First-principles data

1. GaAlO3 in Cm, at 3 GPa: PBEsol+D3(BJ) mean electron effective mass 0.32 m_e
2. alpha-Ti in P63/mmc, +1.6% biaxial strain in the (0001) plane: revTPSS volume 17 Å³/atom; vs experiment: unstrained Ti (P63/mmc): volume = 17.66 Å³/atom (diffraction)
3. NiC in Fm-3m: MACE-MPA-0 (machine-learned potential) formation energy 1.1 eV/atom
4. Pd5AlI2, atomically thin sheet, in-plane uniaxial ε = +0.75%, ⊥ shortest lattice translation: DFT (PBE) work function 4.3 eV